First-principles data

According to PBEsol, lanthanum antimonide [P4/mmm, No. 123] has an average DOS within approximately ±0.2 eV of the Fermi level of 0.871 states/eV per atom and a Fermi velocity averaged over the Fermi surface of 3.308 10⁵ m/s.
According to EAM (force field), Ni5Pt3 [I-4m2, No. 119] (remark: without LO-TO splitting) has a highest optical phonon frequency at Γ of 267 1/cm.
At the PBEsol level, InSc2Al4N7 [R3m, No. 160] (+1% biaxial strain in the (0001) plane) shows a mean atomic volume of 12.4 Å^3/atom.
According to AM05, AlB2-type chromium diboride [P6/mmm, No. 191] (-1% biaxial strain in the (0001) plane) (remark: doubtful) has a mean atomic volume of 7.2 Å^3/atom. Measurements on unstrained CrB2 (P6/mmm) find a volume of 7.82 Å³/atom (diffraction).
At the SCAN+rVV10 level, hafnium pentatelluride [Cmcm, No. 63] (-1.5% uniaxial strain along [100]) shows an energy difference ΔE with respect to the unstrained lattice of 1.302 meV atom⁻¹ and a uniaxial stress (tension positive) of -0.912 GPa.
At the r²SCAN+SOC level, Hg3S2Se [R3m, No. 160] shows a ΔH_f of -0.26 eV/atom.
According to r2SCAN, Zr3TiNb2Ge4 [Amm2] (+6.75% shear strain between [001] and [010]) has an average DOS within approximately ±0.2 eV of the Fermi level of 0.464 states/eV per atom, an energy difference ΔE with respect to the unstrained lattice of 24.81 meV atom⁻¹ and a σ_shear of 6.450 GPa.
At the r2SCAN level, RaIrNiSe6 [P-6m2, No. 187] (remark: doubtful: the cell's symmetry or starting geometry may have kept it from a lower structure) shows an average DOS within approximately ±0.2 eV of the Fermi level of 0.431 states/eV per atom.